zinc blende ZnSe (space group F-43m, no. 216), +3.6% [110]/[001] shear strain; hybrid DFT (HSE06); calculated E_gap: 2.31 eV [expt.: ZnSe (F-43m): band gap 2.7 eV (p-type)]
Al2NP (space group Pmn21, no. 31); hybrid DFT (HSE06); calculated E_gap: 1.07 eV
Pt2VS6 (space group C2/m, no. 12); rVV10; calculated E_gap: 0.00 eV
Cd5SSe3Te (space group R3m, no. 160), at 2 gigapascals; GW (G0W0 from r2SCAN); calculated E_gap: 0.99 eV
TaZr2SiC4 (space group P3m1, no. 156), ε_biax = +1.5% in the (11-20) plane; DFT-PBEsol; calculated E_gap: 0.00 eV
CuSiAsTe (space group R3m); hybrid DFT (HSE06); calculated E_gap: 0.00 eV
ordered Mg0.4Cd0.6Se (space group R-3m, no. 166); DD-r2SCANH; calculated E_gap: 1.49 eV
Ge2AlTaO6 (space group Pmm2); TASK; calculated E_gap: 2.94 eV
InGa2AsSb2 (space group Imm2, no. 44), +1.5% uniaxial deformation along [001]; DFT-PBEsol; calculated E_gap: 0.00 eV
Bi2GaInS2 (space group Cm, no. 8), +3.38% [001]/[010] shear strain; HSEsol+SOC; calculated E_gap: 0.42 eV
Ga4PAs2Sb (space group I-4, no. 82), -3% uniaxial deformation along [110]; DFT-PBEsol; calculated E_gap: 0.25 eV
CdN6 (space group C2, no. 5), +1.2% uniaxial deformation along [100]; DFT (r2SCAN); calculated E_gap: 2.68 eV
InRb3H6 (space group Fm-3m, no. 225); DFT (r2SCAN); calculated E_gap: 2.29 eV
CaMgSeS (space group Amm2), -1.2% uniaxial strain along [010]; rSCAN; calculated E_gap: 3.15 eV
InZnPtTi (space group F-43m, no. 216), with the lattice vectors of TiNiZnIn; hybrid DFT (HSE06); calculated E_gap: 0.00 eV
Au3SiF7 (space group Cm); GW (G0W0 from r2SCAN); calculated E_gap: 2.89 eV
ordered GaTe0.5S0.5 (space group P63mc, no. 186), at 4 gigapascals; rVV10; calculated E_gap: 0.28 eV
AgMgAsO4 (space group Cmcm, no. 63); DFT (r2SCAN); calculated E_gap: 1.70 eV
CdLi2I4 (space group C2/m, no. 12); LC-ωPBE; calculated E_gap: 8.10 eV
Sr3Ba3P3ICl2 (space group Cm, no. 8); HSE12; calculated E_gap: 2.41 eV
LaMoGeN (space group P4/nmm); DFT-PBEsol; calculated E_gap: 0.00 eV
FeC2N2S2 (space group P-1, no. 2); rVV10; calculated E_gap: 0.00 eV [expt.: FeC2N2S2 (C2/m): band gap 3.2 eV (powder, diffuse reflectance)]
CuLa2LiO2S2 (space group P-4m2, no. 115), ε_biax = +0.8% in the (100) plane; PBEsol+D3; calculated E_gap: 2.04 eV
ordered Cd0.8Mg0.2Se (space group I-4m2, no. 119), with the lattice vectors of Cd4MgS5; hybrid DFT (HSE06); calculated E_gap: 2.19 eV